Calculated properties

crystal; symmetry; case; functional; remark; top optical phonon [cm-1]; observed
CaMg₂Sb₂; P-3m1; -0.5% biaxial strain in the (0001) plane; GGA-PBEsol; without LO-TO splitting; 246; -
rock-salt sodium fluoride; -; -; GGA-PBEsol; without LO-TO splitting; 248; highest zone-centre phonon 250.5 cm⁻¹
HfPt2Sn; Fm-3m; -; MACE-MPA-0 (machine-learned potential); without LO-TO splitting; 143; -
zinc-blende gallium nitride; -; -; GGA-PBEsol; without LO-TO splitting; 534; highest zone-centre phonon 552 cm⁻¹
Ir₂PtRh; P4mm; -; GGA-PBEsol; without LO-TO splitting; 222; -
C₃Nb₂W₂; I4/mmm; -; r²SCAN; without LO-TO splitting; 703; -
AuPt; R-3m; -; GGA-PBE; without LO-TO splitting; 165; -
Mo₂PtRh; P4mm; -; PET-MAD-S 1.6 (machine-learned potential); without LO-TO splitting; 256; -